| crystal | space group | system | experiment | functional | Néel temperature by the fit to orders [K] |
|---|---|---|---|---|---|
| szmikite (MnSO4·H2O) | - | transition: Néel | Néel temperature = 16 K (magnetic susceptibility) | r2SCAN+U fit to orders, Monte Carlo | 15 |
| K2NiF4 | I4/mmm, tetragonal | - | Néel temperature = 97.23 K (neutron scattering) | r2SCAN+U fit to orders, Monte Carlo | 79 |
| AgCo2SeCl3 | P2221 | transition: Néel | - | r2SCAN fit to orders, Monte Carlo | 114 |
| HgMnS2 | I-42d | - | - | r2SCAN+rVV10 fit to orders, Monte Carlo | 238 |
| MnB2O4 | C2/c, monoclinic | transition: Néel | - | r2SCAN+U fit to orders, Monte Carlo | 36 |
| MnO | P63/mmc, hexagonal | transition: Néel | MnO (Fm-3m): Néel temperature = 117 K (bulk) | r2SCAN+U fit to orders, Monte Carlo | 149 |
| TlFe2OF5 | Immm, orthorhombic | - | - | r2SCAN+U fit to orders, Monte Carlo | 434 |
| NaVCl3 | Pnma, orthorhombic | transition: Néel | - | r2SCAN+rVV10 fit to orders, Monte Carlo | 12 |
| α-MnTe | P63/mmc | transition: Néel | Néel temperature = 307 K (thermopower in magnetic field) | r2SCAN+rVV10 fit to orders, Monte Carlo | 411 |
| Cs2NaFe3O6 | C2, monoclinic | transition: Néel | - | r2SCAN fit to orders, Monte Carlo | 1220 |
| beta-MnS | - | - | Néel temperature = 110 K (β) | r2SCAN+rVV10 fit to orders, Monte Carlo | 197 |
| V5O4F2 | P-3m1, trigonal | transition: Néel | - | r2SCAN+U+rVV10 fit to orders, Monte Carlo | 486 |
| RbFeO2 | I-42d, tetragonal | transition: Néel | - | r2SCAN fit to orders, Monte Carlo | 1146 |
| Ba2Fe4Cr2O11 | R3, rhombohedral | transition: Néel | - | r2SCAN+U fit to orders, Monte Carlo | 568 |
| rhodochrosite (MnCO3) | R-3c | transition: Néel | Néel temperature = 34.3 K (by adiabatic calorimetry, on natural crystals) | r2SCAN+U fit to orders, Monte Carlo | 27 |
| Mn2SnS4 | Cmmm, orthorhombic | transition: Néel | Néel temperature = 152 K (by magnetic measurements) | r2SCAN fit to orders, Monte Carlo | 212 |
| Rb2HgPdF6 | P21/c, monoclinic | transition: Néel | - | r2SCAN fit to orders, Monte Carlo | 73 |
| MnPtF6 | R-3, rhombohedral | transition: Néel | - | r2SCAN fit to orders, Monte Carlo | 41 |
| LiCrTcO4 | Cmc21 | transition: Néel | - | r2SCAN+U fit to orders, Monte Carlo | 80 |
| CsMnCl3 | Pm-3m, cubic | - | CsMnCl3 (R-3m): Néel temperature = 67 K | r2SCAN+U fit to orders, Monte Carlo | 73 |
| CrO | P42/mmc, tetragonal | transition: Néel | - | r2SCAN fit to orders, Monte Carlo | 368 |